First-principles data

crystal	space group	functional	result	measured
spinel Mn ferrite	#227	PBEsol+DMFT at 600 K, paramagnetic	highest DMFT-calculated instantaneous local moment along the quantization axis 4.80 Bohr magnetons; largest dynamically screened local magnetic moment along a single axis in the paramagnetic phase (DMFT) 4.8 Bohr magnetons; DMFT band gap in the paramagnetic phase 4.3 eV	MnFe2O4 (Fd-3m): optical gap 1.5 eV (nanostructure, 6 nm, diffuse reflectance)
inverse trirutile Cr₂WO₆	-	PBEsol+DMFT at 600 K, paramagnetic	highest DMFT-calculated instantaneous local moment along the quantization axis 3.06 Bohr magnetons; largest dynamically screened local magnetic moment along a single axis in the paramagnetic phase (DMFT) 2.9 Bohr magnetons; DMFT band gap in the paramagnetic phase 1.5 eV	-
monoclinic Pt₃VO₈	#12	PBEsol+DMFT at 600 K, paramagnetic	highest DMFT-calculated instantaneous local moment along the quantization axis 1.61 Bohr magnetons; largest dynamically screened local magnetic moment along a single axis in the paramagnetic phase (DMFT) 1.0 Bohr magnetons	-
hexagonal Sr₃FeN₃	#176	PBEsol+DMFT at 600 K, paramagnetic	highest DMFT-calculated instantaneous local moment along the quantization axis 2.61 Bohr magnetons; largest dynamically screened local magnetic moment along a single axis in the paramagnetic phase (DMFT) 2.2 Bohr magnetons; paramagnetic DMFT band gap 0.0 eV	-
orthorhombic Mn₃(AsO₄)(OH)₄	#62	PBEsol+DMFT at 600 K, paramagnetic	highest DMFT-calculated instantaneous local moment along the quantization axis 4.87 Bohr magnetons; largest dynamically screened local magnetic moment along a single axis in the paramagnetic phase (DMFT) 4.9 Bohr magnetons; DMFT band gap in the paramagnetic phase 3.1 eV	-
monoclinic trirutile CrTa₂O₆	-	PBEsol+DMFT at 600 K, paramagnetic	highest DMFT-calculated instantaneous local moment along the quantization axis 3.90 Bohr magnetons; largest dynamically screened local magnetic moment along a single axis in the paramagnetic phase (DMFT) 3.8 Bohr magnetons; DMFT band gap in the paramagnetic phase 1.3 eV	-
rhombohedral Tl₂Mn₃Br₈	#166	PBEsol+DMFT at 600 K, paramagnetic	highest DMFT-calculated instantaneous local moment along the quantization axis 4.87 Bohr magnetons; largest dynamically screened local magnetic moment along a single axis in the paramagnetic phase (DMFT) 4.9 Bohr magnetons; DMFT band gap in the paramagnetic phase 4.1 eV	-
triple perovskite barium nickel niobate	-	PBEsol+DMFT at 600 K, paramagnetic	highest DMFT-calculated instantaneous local moment along the quantization axis 1.91 Bohr magnetons; largest dynamically screened local magnetic moment along a single axis in the paramagnetic phase (DMFT) 1.9 Bohr magnetons; DMFT band gap in the paramagnetic phase 3.1 eV	-